First-principles data

crystal & space group & experiment & method & remark & result \\
\hline
CuLi2N & P-3m1, No. 164 & - & r²SCAN & - & density 3.56 g/cm³; cohesive energy 3.30 eV/atom; states at Fermi level 0.051 per eV per atom \\
ScO(HCO2) & Pmm2, No. 25 & - & HSE & - & theoretical least direct gap 3.77 eV \\
Li3AsI & P6_3/mmc, No. 194 & - & r2SCAN+rVV10 & - & volume 24.5 Å³/atom \\
SnNaP & P6_3mc, No. 186 & - & r²SCAN & - & energy above competing phases -45 meV/atom \\
Ti3Dy2O9 & Pnma, No. 62 & - & r²SCAN & without LO-TO splitting & top optical phonon 1019 cm-1 \\
Ag2HgTiS4 & I-4 & - & r2SCAN, static, by perturbation theory & - & powder-averaged static d 85.47 pm/V; largest static d for like polarisations 116.77 pm/V \\
AlBeLiF6 & P1, No. 1 & - & r²SCAN & - & net moment 0.00 μB/atom \\
PdLiSb & Cmcm, No. 63 & - & GGA-PBEsol & - & phonon-limited resistivity at 300 K 46.3 μΩ cm \\
BaC4O4 & I4/mcm & - & HSE06, of the electrons alone, at long wavelengths & - & birefringence 0.186; refractive index 1.735 \\
Ca2InGe2 & P4/mbm & - & r²SCAN & - & net moment 0.00 μB/atom \\
Mg2Ga2O5 & C2/m & - & r²SCAN & - & volume 10.0 Å³/atom \\
ZnLi4As2 & R3m, No. 160 & - & an optimally tuned hybrid (PBE-based) & - & tuned share of exact exchange at short range 32.8 %; spread of the Wannier function that it's tuned on 3.07 Å² \\
Li4Zn3Ga & P-4m2 & - & r²SCAN & - & width of the clear window above the lowest plasmon 0.00 eV; width of the hyperbolic range of photon energy 0.00 eV; chroma C* 62; lightness L* 92; redness a* -13; yellowness b* 60 \\
IrMgLi & P6_3/mmc, No. 194 & - & GGA-PBEsol & - & volume 14.2 Å³/atom \\
BeKAs & P6_3/mmc, No. 194 & - & r2SCAN+rVV10 & - & density 3.05 g/cm³; energy above competing phases 15 meV/atom; cohesive energy 3.16 eV/atom \\
CoF2 & P4_2/mnm, No. 136 & ordered moment 2.57 μB (rutile, powder, for Co, neutron diffraction) & r2SCAN+U & - & largest atomic moment 2.64 μB; magnetisation 0.00 T; lead of parallel spins over the best other order -12 meV per magnetic atom \\